| crystal | symmetry | system | expt. | theory | calculated band gap Eg [eV] |
|---|---|---|---|---|---|
| monoclinic Mo₃Se₅S | No. 8 | - | - | HSE06@PBE | 1.16 |
| AuCu₃ | - | (111) surface slab, about 11 Å thick, with Ag for the outermost Cu | - | PBE+D3 | 0.00 |
| YGaAlN3 | Cm | - | - | HSE06@PBE | 3.72 |
| vacancy-ordered double perovskite Cs₂HfCl₆ (111) surface | - | 11.9 Å film | bulk Cs2HfCl6 (Fm-3m): optical gap 5.6 eV (powder, photoluminescence excitation maximum of the intrinsic 375 nm emission) | HSE06@PBE | 5.86 |